First-principles data

We ran DFT-LDA on the Sc-Ag-Al compound Sc₃AgAl₂ in P4/mmm, No. 123 and found that its volume is 18.4 Å³ per atom.
When cesium lead fluoride (CsPb₂F₅) in I4/mmm, No. 139 is calculated with WC, the volume is 19.0 Å³ per atom.
When tin oxide (SnO₂) in Pbca, No. 61 ((001) plane strained biaxially by +1%) is calculated with rigid-ion Morse (force field), the volume is 11.6 Å³ per atom. In experiments on unstrained SnO2 (P42/mnm), the volume is 11.92 Å³/atom (diffraction).
When MgZnCdSnSe₄ in I4̄, No. 82 is calculated with Hartree-Fock, the volume is 31.2 Å³ per atom.
We ran HSE06 hybrid DFT on V2RhPt in P4/mmm and found that its volume is 13.5 Å³ per atom.
We ran DFT-LDA on Sc₂GeS₄ in R3̄m, No. 166 and found that its volume is 21.0 Å³ per atom.
When emplectite CuBiS₂ is calculated with DFT (PBEsol), the volume is 21.2 Å³ per atom. Experiment gives it a volume of 21.81 Å³/atom (diffraction).
When Sr2IrRuFe2Pb4 in C222 is calculated with DFT (PBEsol), the volume is 23.1 Å³ per atom.
We ran DFT (PBEsol) on Tl₂LiAgThO₄ in Cm, No. 8 and found that its volume is 18.9 Å³ per atom.
We ran DFT (PBEsol) on ordered ZnGa₁.₅Al₀.₅O₄ in R3̄m, No. 166 ((0001) plane strained biaxially by -3%) and found that its volume is 9.7 Å³ per atom.
When β-cristobalite SiO₂ in I4̄2d, No. 122 ((110) plane strained biaxially by +3%) is calculated with Tersoff (force field), the volume is 16.3 Å³ per atom. In the lab, unstrained SiO2 (P3221) shows a volume of 12.56 Å³/atom (diffraction).
When InB4P5 in Imm2 is calculated with HSE06 hybrid DFT, the volume is 13.7 Å³ per atom.
We ran BEEF-vdW on cesium barium cadmium selenide (Cs₂BaCd₂Se₄) in C2/m, No. 12 and found that its volume is 37.6 Å³ per atom.
We ran DFT (PBEsol) on Y3LuNi4Sb4 in P-43m and found that its volume is 20.3 Å³ per atom.
When zirconium silicide (ZrSi₂) in Cmcm, No. 63 is calculated with MS-B86bl, the volume is 16.7 Å³ per atom. In the lab, it shows a volume of 16.79 Å³/atom (diffraction).
When magnesium tin selenide (Mg₃Sn₂Se₅) in R3̄m, No. 166 is calculated with r²SCAN+D3(BJ)-ATM, the volume is 23.1 Å³ per atom.